Compound	Space group	System	Theory	E_vac − E_VBM [eV]	measured
ZrSSe	P-3m1, No. 164	2D slab, 2-layer-thick film	rSCAN	6.1	-
alpha-TiNBr	Pmmn, No. 59	2D slab, 2-layer-thick film	PBEsol	6.4	-
phenacite-type Ge3N4(0001) slab	-	4.6 Å thick layer	PBEsol	6.1	-
tetragonal perovskite BaPbO3(100) slab	-	12.0 Å thick layer	PBEsol	6.0	-
α-quartz GeO2(0001) slab	P3121, No. 152	9.4 Å thick layer	PBE	8.1	-
layered hexagonal AlN(10-10) slab	-	11.5 Å thick layer	PBE	4.7	AlN (P63mc): ionisation energy 9.5 eV (air-exposed epitaxial film, unchanged after sputter and anneal, synchrotron ARUPS)
lautite (CuAsS)	Pnma	(010) surface, 5.7 Å film	r²SCAN	5.1	-
PbBr2	-	sheet	r2SCAN+rVV10	7.3	-
zinc-blende GaP	F-43m	(110) surface, 13.5 Å film	PBEsol	5.3	ionisation energy 6.01 eV ((110) face)
ScCl3	-	sheet	PBEsol	8.2	-
TlI	Fm-3m	(001) surface, 3.6 Å film	SCAN	5.6	TlI (Cmcm): ionisation energy 5.6 eV (p-type)
alpha-quartz SiO2(0001) slab	P3121, No. 152	9.1 Å thick layer	HSE06@PBE	9.8	SiO2 (amorphous): ionisation energy 9.4 eV
zabuyelite (Li2CO3)	C2/c	(001) surface, 8.7 Å film	HSE06@PBE	7.5	-
KNaTe(001) slab	Pnma, No. 62	18.5 Å thick layer	PBEsol	3.6	-
wurtzite InSb(11-20) slab	-	4.6 Å thick layer	LDA	5.1	InSb (F-43m): ionisation energy 4.77 eV
WSeS	C2/m, No. 12	2D slab, 3-layer-thick film	PBE+D3(BJ)	4.9	-